First-principles data

MgSc5Ni4 in P4/mmm
functional: DFT (PBEsol)
mean atomic volume: 17 Å3/atom

Li2AgAsSe4 in I-42m
functional: vdW-DF-C09
mean atomic volume: 24 Å3/atom

AsB4GaP3Sb in No. 1
functional: PET-OMAD-S (machine-learned potential)
mean atomic volume: 14 Å3/atom

CaCdHP in No. 186
functional: PET-MAD-S 1.6 (machine-learned potential)
mean atomic volume: 19 Å3/atom

PtRu in No. 129
functional: MACE-MPA-0 (machine-learned potential)
mean atomic volume: 15 Å3/atom

Ag3PSe4 in No. 215
functional: r2SCAN meta-GGA
mean atomic volume: 25 Å3/atom

Ta2NbAl2 in P4/mbm
functional: DFT (PBEsol)
mean atomic volume: 17 Å3/atom

C6CaMg3 in No. 6
functional: PET-MAD-S 1.6 (machine-learned potential)
mean atomic volume: 14 Å3/atom

Ba7Bi2GaO2 in No. 139
functional: r2SCAN meta-GGA
mean atomic volume: 35 Å3/atom

Heusler MnPd2Sn
functional: DFT (PBEsol)
mean atomic volume: 16 Å3/atom
expt.: volume 16.25 Å³/atom (diffraction)

Hf12Co3Pt in Fm-3
functional: MACE-MPA-0 (machine-learned potential)
mean atomic volume: 19 Å3/atom

As3Ca3Hg2P in No. 8
functional: DFT (PBEsol)
mean atomic volume: 23 Å3/atom

AlCuRhSc in No. 216
functional: DFT (PBEsol)
mean atomic volume: 15 Å3/atom

BaP2Pt2Y in No. 164
functional: r2SCAN meta-GGA
mean atomic volume: 22 Å3/atom

Co3GeNiSi3Ti2 in No. 1
functional: PET-OMat-S (machine-learned potential)
mean atomic volume: 13 Å3/atom

Au4In4Se7Te in No. 6
functional: GAM
mean atomic volume: 34 Å3/atom

BaLuAuTe3 in Cmcm
functional: r2SCAN0
mean atomic volume: 32 Å3/atom

BaIrRh2In4 in R-3m
functional: PET-OMat-S (machine-learned potential)
mean atomic volume: 23 Å3/atom

Se2Zn in No. 225
functional: DFT (PBEsol)
mean atomic volume: 21 Å3/atom

FH2K3 in No. 71
functional: PET-MAD-S 1.6 (machine-learned potential)
mean atomic volume: 21 Å3/atom

Cl6CrNaTl2 in No. 164
functional: CHGNet 0.3.0 (machine-learned potential)
mean atomic volume: 31 Å3/atom

HfLi4Pb4Rh4Ti3 in No. 215
functional: DFT (PBEsol)
mean atomic volume: 16 Å3/atom

AuCaZn2 in No. 63
functional: r2SCAN meta-GGA
mean atomic volume: 19 Å3/atom

MgSc2Sn2 in No. 127
functional: DFT (PBEsol)
mean atomic volume: 23 Å3/atom